First-principles data

Crystal; Symmetry; System; Theory; Remark; Result; expt.
AlB3N4; P-6m2, #187; -; GW (G₀W₀@PBEsol); -; computed bandgap 4.33 eV; -
La3TiAl2O9; P4/mmm; -; DFT (PBEsol); -; net magnetization 0.05 Bohr magnetons per atom; -
Si2GeSn; Pmm2; -; DFT (PBEsol); -; atomic volume 23.9 Å^3/atom; -
rorisite (CaClF); -; -; PET-MAD-S 1.6 (machine-learned potential); -; atomic volume 17.2 Å^3/atom; volume 17.23 Å³/atom (diffraction)
Ru3Ni; Pmmm; at 7.5 GPa; PW91; -; "density of states within about 0.2 eV of the Fermi energy 1.173 states/eV per atom; avg. Fermi velocity vF 3.899 10⁵ m/s"; -
NbVN2; P-6; -1.5% biaxial strain in the (0001) plane; DFT (PBE); -; density of states within about 0.4 eV of the Fermi energy 0.158 states/eV per atom; -
lanthanum tristannide; Pm-3m, #221; at the lattice parameters of LaPb3; PBE+D3; -; bulk modulus B0 40 GPa; unstrained LaSn3 (Pm-3m): bulk modulus 51.5 GPa (295 K, from elastic constants of the neutron phonon dispersion)
GeHf2O8Sn; Immm, #71; under uniaxial strain of +1.2% in the [100] direction; SevenNet-l3i5+D3(BJ) (machine-learned potential); -; "strain energy 1.680 meV atom⁻¹; uniaxial stress (+ tensile, − compressive) 3.791 GPa"; -
HfPd4Se5Te5; P3m1, #156; -; vdW-DF-cx; -; atomic volume 23.4 Å^3/atom; -
W3NbS4Te4; P3m1; -; SevenNet-0 (machine-learned potential); doubtful: it includes the strain energy of another functional's geometry; formation energy per atom -0.51 eV/atom; -
tetragonal strontium magnesium tungstate; -; +2% biaxial (001) strain at constant perpendicular cell length; PET-OMat-S (machine-learned potential); -; "strain energy 8.634 meV atom⁻¹; mean in-plane stress (negative in compression) 5.064 GPa"; -
Ge7Hf3Si4; Cm, #8; -; DFT (PBE); -; atomic volume 19.5 Å^3/atom; -
CdO7V2Zn; C2, #5; -; DFT-LDA; doubtful; "a 6.638 Å; unit cell dimension b 8.530 Å; c 4.881 Å; mean nearest-neighbor separation 1.758 Å"; -
NaCl-type hafnium carbide; -; under uniaxial strain of +0.5% in the [001] direction; SevenNet-l3i5 (machine-learned potential); -; lowest ω_opt(Γ) (< 0 if imaginary) 296.8 cm^-1; -
Al2CaHfO6; Imm2, #44; under uniaxial strain of +2.4% in the [100] direction, other dimensions fixed; DFT-LDA; -; electron effective mass m* 1.09 m_0; -
VWO4; I-4m2; -; DFT (PBEsol); -; lowest ω_opt(Γ) (< 0 if imaginary) 152.0 cm^-1; -
sodium bismuth sulfide; I4_1/amd, #141; (001) biaxial strain, ε = +2%; DFT (r2SCAN); -; electron effective mass m* 0.16 m_0; -
TiMo2Te6; -; sheet; DFT (PBE); -; computed bandgap 0.00 eV; -
Hf3O8Zr; P-1, #2; -; DFT (r2SCAN); -; atomic volume 11.1 Å^3/atom; -
Al3AsPSb; P3m1, #156; (0001) biaxial strain, ε = -4.5%; LAK; -; atomic volume 23.1 Å^3/atom; -
Bi3SbSeTe5; Cm, #8; -; HSE06@PBE; -; computed bandgap 0.41 eV; -
tricopper arsenide; P6_3/mmc, #194; -; DFT (PBEsol); -; computed bandgap 0.00 eV; -
HgS3SeZn3; P3m1, #156; -; optB88-vdW; -; lowest ω_opt(Γ) (< 0 if imaginary) 27.58 cm^-1; -
Co2Fe2Mn; Fmmm, #69; +2.25% biaxial (001) strain at constant perpendicular cell length; DFT (PBE); -; computed bandgap 0.00 eV; -
moschelite (HgI); I4/mmm; at 3 GPa; vdW-DF-cx; -; computed bandgap 0.75 eV; HgI (I4/mmm): band gap 2.37 eV (at 300 K, by optical absorption, on a single crystal)
AlN2Ti; R3m, #160; -; PET-MAD-S 1.6 (machine-learned potential); -; "single-crystal elastic constant C44 90.01 GPa; Poisson's ratio from the Hill-averaged bulk and shear moduli 0.276; speed of sound (longitudinal, polycrystalline) 9.369 km/s; vt (polycrystal) 5.215 km/s; ΘD (elastic) 770.9 K"; -
anatase (titanium dioxide); -; P = 2 GPa; DFT (PBEsol); -; "a 3.768 Å; c 9.488 Å; crystallographic density Dx 3.939 g cm⁻³; mean nearest-neighbor separation 1.924 Å; shortest Ti–neighbor distance in the first coordination shell 1.924 Å; distance from titanium to the furthest atom in its first coordination sphere 1.978 Å"; TiO2 (anatase, I41/amd) at ambient pressure: a = 3.782, c = 9.502 Å (single crystal, diffraction), density 3.8 g/cm³ (powder, 298 K)
GaInMn6N2; P4/mmm, #123; (001) biaxial strain, ε = -1.5%; DFT (PBEsol); -; atomic volume 10.6 Å^3/atom; -
HfO6Ti2; C2, #5; under +3% shear between [010] and [100]; PET-OMat-S (machine-learned potential); -; "strain energy 1.012 meV atom⁻¹; shear stress 0.499 GPa"; -
MgO2Pb; -; freestanding sheet, -3% in-plane biaxial strain; rSCAN; doubtful; electron affinity (EA) 1.12 eV; -
AsBaMnP; I4/mmm, #139; (110) biaxial strain, ε = +1.6%; DFT (PBE); -; max. atomic spin moment ms 3.183 μ_B; -
ReMoO6; Cmmm; on the lattice of WMoO6; DFT (PBE); -; "mean nearest-neighbor separation 1.894 Å; average distance from the Re site to its 6 nearest neighbors 1.893 Å"; -